Task: estimate the r²SCAN+D3(BJ)-ATM result for Rb2CdCl2Br2 in I4/mmm.
Answer: calculated electronic band gap 3.5 eV

Q: What does PBEsol give for Li2GaBS4 in #82?
A: The conduction-band effective mass is 0.47 m0.

Q: What does HSE06 give for AlHf2Ti in P4/mmm (on the lattice of HgHf2Ti)?
A: The lowest zone-center optical phonon frequency (negative if imaginary) is 85.14 1/cm.

Q: What does TPSSh give for TiSi4C5 in #156?
A: The calculated electronic band gap is 1.7 eV.

Q: What does LDA give for TaSi4C5 in #156?
A: The near-Fermi-level density of states (DOS, window half-width ≈ 0.2 eV) is 0.291 states/eV per atom.

Q: What does LDA give for AlP in P42/mnm?
A: The calculated electronic band gap is 1.7 eV.
Experimentally, AlP (phase not stated) has a band gap of 2.45 eV (approximate).

Q: What does PBEsol give for CsLi2Bi in #59 (remark: doubtful)?
A: The orientationally averaged effective hole mass (harmonic average) is 0.207 m0.

Task: estimate the HSE06 result for ZrSn2O6 in #162 (on the lattice of ZrGe2O6).
Answer: calculated direct band gap 6.874 eV

Q: What does HSE06 give for MgSrRh4 in #216 (remark: doubtful: it includes the strain energy of another functional's geometry)?
A: The formation energy per atom is -0.3 eV per atom.

Q: What does PET-OMat-S (machine-learned potential) give for θ-Ni2Si in P63/mmc?
A: The volume per atom is 11 Å³ per atom.
When Ni2Si (P63/mmc) is measured, the volume is 10.22 Å³/atom (diffraction).

Q: What does r2SCAN give for ZnNiGaAl in P4mm?
A: The ρλ figure of merit for basal-plane transport is 8.523 10⁻¹⁶ Ω m² and the product of resistivity and electron mean free path along the c direction is 15.38 10⁻¹⁶ Ω m².

Task: estimate the HISS result for Lu2AlSn3O6 in #12.
Answer: volume per atom 15 Å³ per atom

Task: estimate the GFN1-xTB (tight binding) result for Sn3Si5 in #160 (at 2 GPa).
Answer: volume per atom 25 Å³ per atom

Q: What does rigid-ion Morse (force field) give for MgAl2TiO6 in R3 (-1.2% uniaxial strain along [0001])?
A: The volume per atom is 9 Å³ per atom.

Q: What does PBEsol give for RbScMnCl6 in #149?
A: The lowest zone-center optical phonon frequency (negative if imaginary) is 52.81 1/cm.

Task: estimate the rSCAN result for NaBO2 in #122.
Answer: calculated direct band gap 7.270 eV

Task: estimate the PBEsol result for SrAl2O4 in #11.
Answer: Debye temperature Θ_D from the average sound velocity 648.8 K

Q: What does SevenNet-0 (machine-learned potential) give for Rb2Li2PtO4 in #12 (remark: without LO-TO splitting)?
A: The maximum zone-center phonon frequency (no LO-TO splitting) is 656 1/cm.

Q: What does rVV10 give for V2S3Te in #156 (on the lattice of Ge2S3Te)?
A: The near-Fermi-level density of states (DOS, window half-width ≈ 0.2 eV) is 0.686 states/eV per atom, the spin polarization near the Fermi level is 86.38 % and the largest local magnetic moment (spin contribution) is 1.181 μ_B.

Task: estimate the r2SCAN result for Cd3In2GaP3Se3 in Cm (-0.8% biaxial strain in the (010) plane) (remark: without LO-TO splitting).
Answer: maximum zone-center phonon frequency (no LO-TO splitting) 349 1/cm

Q: What does r2SCAN give for PbHgSn2Se4 in #47?
A: The volume per atom is 27 Å³ per atom.

Q: What does PET-OMat-S+D3(BJ) (machine-learned potential) give for As3PS6 in #6 (remark: doubtful: it relaxed to a cell whose proportions differ from the given one's by over 8%)?
A: The lowest zone-center optical phonon frequency (negative if imaginary) is 55.12 1/cm.

Task: estimate the PET-OMAD-S (machine-learned potential) result for Mg2SiO4 in P-3m1 (+2% biaxial strain in the (0001) plane).
Answer: energy relative to the unstrained structure 5.814 meV/atom and direction-averaged in-plane stress σ_ip (positive for tension) 4.267 GPa

Q: What does vdW-DF-cx give for TiPtNiZn in #119?
A: The volume per atom is 13 Å³ per atom.